First-principles data

With DFT-HSE06, we obtain for Ba$_2$Zn(BO$_3$)$_2$ (C2/m) a computed least direct gap of 5.70 eV and a computed band gap with spin-orbit coupling of 5.70 eV.
Calculations on anti-CdI2-type dititanium oxide with DFT-PBEsol yield a net moment of 0.00 μB per atom.
Calculations on Mn$_3$O$_2$(TeO$_3$)$_2$ (C2/m) with r2SCAN+U+rVV10 yield a shear modulus of 32 GPa and a Young's modulus of 79 GPa.
Calculations on Sc$_4$Ag$_3$Ga (P4/mmm) with DFT-r2SCAN yield an energy of formation of -0.38 eV per atom.
With DFT-r2SCAN, we obtain for Be$_4$AlC$_2$N (P3m1) a shear modulus of 184 GPa and a Young's modulus of 424 GPa.
Calculations on cubic Ta$_2$N$_3$ with DFT-r2SCAN (remark: the magnetic order is undecided) yield a largest atomic moment of 0.12 μB, a magnetisation of 0.06 T and a size of the spin polarisation at Fermi level of 13 %.
With r2SCAN+rVV10, we obtain for Cs$_2$PbSe$_2$ (P2$_1$/c) a shear modulus of 4 GPa and a Young's modulus of 10 GPa.
In the lab, Pt3Sn (Pm-3m) shows a formation enthalpy of -200 kJ/mol, or -0.52 eV per atom (give or take 0.022, at 298 K, by direct calorimetry). With DFT-r2SCAN, we obtain for Pt$_3$Sn (I4/mmm) an energy of formation of -0.29 eV per atom.
With DFT-PBEsol, we obtain for TaAu$_2$ (P6$_2$22) an energy of formation of 0.00 eV per atom.
With r2SCAN+rVV10, we obtain for GdBi23Se30S6 (Cm) a volume of 29.8 Å³ per atom.
Calculations on Al$_5$As$_3$Se$_3$ (Cm) with r2SCAN+rVV10 yield a volume of 23.7 Å³ per atom.
With DFT-r2SCAN, we obtain for Co$_2$Sn$_{13}$ (P$\bar{1}$) a bulk modulus of 54 GPa.
With DFT-r2SCAN, we obtain for the (101) surface of Sm4RhSn4 (Pnma) a work function of 3.81 eV.
Calculations on Ac$_2$Si$_2$S$_7$ (P2$_1$/c) with DFT-HSE06 yield a computed band gap of 3.50 eV.
With the study of adsorption in HSE06 (starting from r2SCAN's structures), we obtain for the (100) facet of Cr$_3$Mo$_2$O$_{12}$ (Pbcn) (slab: large) an adsorption energy of OH by HSE06 of 1.23 eV.
With DFT-r2SCAN, we obtain for Zr$_2$Pb (Pnma) a volume of 23.1 Å³ per atom.
Calculations on Mn2SnO6 (Pbcn) with DFT-r2SCAN yield a net moment of 0.00 μB per atom.
With derived from HSE06, and from the study of a defect (r2SCAN, against HSE06's band edges, with one trapped carrier's self-interaction removed), we obtain for substitutional Na on the Mg site (Na$_{Mg}$) in K$_2$MgTe$_2$ (Ibam) a distance of the dopant's acceptor level from the nearer band edge of 0.79 eV.
Calculations on Ti$_3$O$_3$N$_2$ (C2/c) with DFT-HSE06 yield an energy of formation of -2.40 eV per atom.
Calculations on Zr3GaC2Sb (R3m) with DFT-PBEsol yield a bulk modulus of 135 GPa.
Calculations on CaHf$_2$N$_3$ (P$\bar{3}$m1) with r2SCAN+rVV10 yield an energy of formation of -1.96 eV per atom.
With DFT-HSE06, we obtain for TiTa2O7 (P-1) a volume of 13.2 Å³ per atom.
With DFT-r2SCAN, we obtain for Ag2MgGeS4 (I-4) a density-of-states mass of the electrons of 0.23 mₑ, a density-of-states mass of the holes of 4.65 mₑ, an electrons' least distance to the next band, among the states near their edge of 1.33 eV, an electron mass in the lightest direction of 0.24 mₑ, an electron mass in the heaviest direction of 0.24 mₑ and a distance from the electrons' edge to the other spin's of 0.00 eV.
With r2SCAN+U, we obtain for ZnFe7Si4O16 (Pc) an energy of formation of -2.21 eV per atom.
With r2SCAN+rVV10, we obtain for Zn$_4$HfS$_6$ (P2/m) an energy of formation of -1.12 eV per atom.
With band alignment in G0W0 (on r2SCAN's bands), we obtain for the (001) facet of Na$_3$Pr$_2$YO$_6$ (C2/c) (remark: 4f levels left out) an ionisation energy by G0W0 of 5.84 eV, an electron affinity by G0W0 of -0.39 eV, a barrier for holes from silicon by G0W0 at the most stable face of -0.10 eV, a limiting barrier from silicon by G0W0 of -0.10 eV and a barrier for electrons from silicon by G0W0 at the most stable face of 5.01 eV.
Calculations on a neutral S monovacancy (V$_{S}$) in Lu$_3$CuS$_5$ (P2/m) with r2SCAN+rVV10 yield a change of the net moment by a vacancy of 0.00 μB.
With DFT-r2SCAN, we obtain for the (101) facet of Bi$_{12}$RhTa$_2$ReO$_{28}$ (P1) a surface energy of 0.59 J/m².
Calculations on Zr$_3$Ti$_2$Ge$_3$ (P6$_3$/mcm) with DFT-r2SCAN yield a volume of 18.1 Å³ per atom.
Calculations on the (001) surface of TiHg2 (I4/mmm) with DFT-r2SCAN yield a work function of 3.96 eV.
With DFT-r2SCAN, we obtain for GaCrSiO$_5$ (P$\bar{1}$) a bulk modulus of 170 GPa.
With DFT-r2SCAN, we obtain for ThAuIn (F-43m) an energy of formation of -0.73 eV per atom.